First-principles data

Pt3AlPb2I2 (Imm2, no. 44) by LDA → enthalpy of formation -0.3 eV/atom
Ga4TeSe3 (P3m1, no. 156) by r²SCAN+rVV10 (remark: doubtful: it includes the strain energy of another functional's geometry) → enthalpy of formation -0.6 eV/atom
BaSr2Zr3O9 (Cmmm, no. 65) by MACE-MPA-0 (machine-learned potential) → enthalpy of formation -3.4 eV/atom
HfZr2GeO8 (Pm) by SevenNet-l3i5 (machine-learned potential) → enthalpy of formation -2.8 eV/atom
MoTeSe, sheet by PBEsol → enthalpy of formation -0.4 eV/atom
TaNbCN (C2, no. 5) by SevenNet-l3i5 (machine-learned potential) → enthalpy of formation -0.6 eV/atom
Al2Se2Te (R-3m, no. 166) by PBE+D3(BJ) → enthalpy of formation -0.6 eV/atom
HfSiO4 (P-4m2, no. 115) by LDA (remark: doubtful: it includes the strain energy of another functional's geometry) → enthalpy of formation -3.0 eV/atom [measured: HfSiO4 (I41/amd): formation enthalpy = -2050 kJ/mol (powder, 298 K, drop solution calorimetry)]
Nb3Se4, atomically thin sheet by PET-MAD-S 1.6 (machine-learned potential) → enthalpy of formation -0.7 eV/atom
AgAu5Sn2 (Pm, no. 6) by LDA → enthalpy of formation -0.1 eV/atom
Ca2HfZrO6 (P4/mmm, no. 123) by LDA (remark: doubtful: it includes the strain energy of another functional's geometry) → enthalpy of formation -3.7 eV/atom
TiTaCSi (R3m, no. 160) by LDA (remark: doubtful: it includes the strain energy of another functional's geometry) → enthalpy of formation -0.6 eV/atom
Lu2FeAlO6 (I4/m, no. 87) by PBEsol (remark: not the ground state) → enthalpy of formation -2.8 eV/atom
GeSnSbCl (Amm2, no. 38) by LDA (remark: doubtful: it includes the strain energy of another functional's geometry) → enthalpy of formation -0.2 eV/atom
Ru7Rh3 (P-6m2) by SevenNet-0 (machine-learned potential) → enthalpy of formation 0.0 eV/atom
PbY2ZrO6 (I-42m) by PBEsol → enthalpy of formation -2.8 eV/atom
Cr3MoO12 (Cmmm, no. 65) by LDA → enthalpy of formation -1.8 eV/atom
Pd5CoSi2Ge (Pm, no. 6) by MACE-MPA-0 (machine-learned potential) → enthalpy of formation -0.6 eV/atom
Zr5HfN6 (Pmmm, no. 47) by PET-OMat-S (machine-learned potential) → enthalpy of formation -1.8 eV/atom
Ni4TiGeO8 (F-43m) by PBE+U → enthalpy of formation -2.0 eV/atom
TaNbNi6 (P4/mmm, no. 123) by PBE → enthalpy of formation -0.2 eV/atom
Zr3SSe4Te (P3m1) by LDA (remark: doubtful: it includes the strain energy of another functional's geometry) → enthalpy of formation -1.4 eV/atom
TaVSi2 (R-3m) by MACE-MPA-0 (machine-learned potential) → enthalpy of formation -0.1 eV/atom
LaMnFeGe2 (I-4m2) by PET-OMat-S (machine-learned potential) → enthalpy of formation -0.5 eV/atom
CoAl (R-3m, no. 166), FM spin arrangement by BLYP → enthalpy of formation -0.2 eV/atom [measured: CoAl (Pm-3m): formation enthalpy = -110 kJ/mol]
Mo3ReS6Se2 (P3m1, no. 156) by vdW-DF (remark: doubtful: it includes the strain energy of another functional's geometry) → enthalpy of formation -0.7 eV/atom
PbZnSeTe (Fmmm, no. 69) by revPBE → enthalpy of formation -0.1 eV/atom
Sr2TiSnO6 (I4/m, no. 87) by LDA → enthalpy of formation -3.2 eV/atom
Al2PAs (R3m, no. 160) by PBE+D4 → enthalpy of formation -0.5 eV/atom
Mg2Pb2As3P (R3m, no. 160) by PBEsol → enthalpy of formation -0.1 eV/atom
Nb4MnSi (P4/mcc) by PBE → enthalpy of formation -0.2 eV/atom
Bh CoPt (P-6m2) by LDA (remark: doubtful: it includes the strain energy of another functional's geometry) → enthalpy of formation 0.0 eV/atom [measured: CoPt (P4/mmm): formation enthalpy = -25 kJ/mol, or -0.13 eV/atom (thermochemical compilation)]